Task: estimate the r²SCAN result for ideal beta-cristobalite GeO2 [Fd-3m].
Answer: theoretical bandgap 3.65 eV
Experimentally, GeO2 (rutile, P42/mnm) has a band gap of 4.68 eV.

Task: estimate the PBEsol result for Al3As2Sb [P3m1] (+1.5% uniaxial strain along [1-100], other dimensions held).
Answer: energy relative to the unstrained structure 1.889 meV atom⁻¹ and uniaxial tensile stress (negative in compression) 1.656 GPa

Q: What does SCAN give for CuLi2O2 [C2/c] (-1% uniaxial deformation along [100])?
A: The theoretical bandgap is 0.00 eV.

Q: What does PET-OMat-S (machine-learned potential) give for Ce2HfO6 [Immm]?
A: The mean atomic volume is 12.6 A^3/atom.

Q: What does PET-OMat-S (machine-learned potential) give for AsBrHg2 [P3m1]?
A: The formation energy per atom is -0.17 eV/atom.

Task: estimate the SevenNet-l3i5 (machine-learned potential) result for epsilon-Fe.
Answer: mean atomic volume 10.3 A^3/atom
Experiment gives Fe (Im-3m) a volume of 11.84 Å³/atom (diffraction).

Task: estimate the PBE result for O6Pb2TiZr [I4mm] (+2.4% strain along [001], no Poisson relaxation).
Answer: theoretical lowest direct band-gap energy E_dir 2.771 eV

Q: What does GFN1-xTB (tight binding) give for MoS2Se2W [Pm] (under biaxial strain of +2% in the (001) plane, other dimensions fixed)?
A: The harmonic average of the effective mass of holes over crystal directions is 0.650 m₀, the energy relative to the unstrained structure is 8.664 meV atom⁻¹ and the ⟨σ∥⟩ (tension positive) is 3.655 GPa.

Task: estimate the MS2 result for AsGaInP [Cm].
Answer: theoretical lowest direct band-gap energy E_dir 0.565 eV

Q: What does CHGNet 0.3.0 (machine-learned potential) give for MgO2Zn [R-3m] (biaxially strained by +2% in the (0001) plane)?
A: The mean atomic volume is 10.1 A^3/atom.

Q: What does LDA+SOC give for HfN2Nb [P-6m2]?
A: The density of states N(E) averaged over approximately EF ± 0.2 eV is 0.344 states/eV per atom and the average electron speed at the Fermi level is 4.540 10⁵ m/s.

Task: estimate the r²SCAN+D3(BJ) result for NbO10Ta3 [Pm].
Answer: harmonic average of the effective mass of holes over crystal directions 2.051 m₀